DFT results

| formula | space group | case | experimental value | theory | V/N [Å3/atom] |
|---|---|---|---|---|---|
| orthorhombic K2MnS2 | Ibam, orthorhombic | -0.8% [100] uniaxial strain | unstrained K2MnS2 (Ibam): volume 27.06 Å³/atom (diffraction) | GGA-PBEsol | 26.2 |
| monoclinic DyHoFeSn2 | C2/m, monoclinic | - | - | GGA-PBE | 23.8 |